Simulation summary

Crystal & Space group & Case & Method & Cell volume per atom [Å3/atom] & measured \\
\hline
wurtzite ZnSe & P6$_3$mc, No. 186 & ε$_{biax}$ = -1.5% in the (10$\bar{1}$0) plane & Stillinger-Weber (force field) & 22 & unstrained ZnSe (P63mc): volume 22.39 Å³/atom (diffraction) \\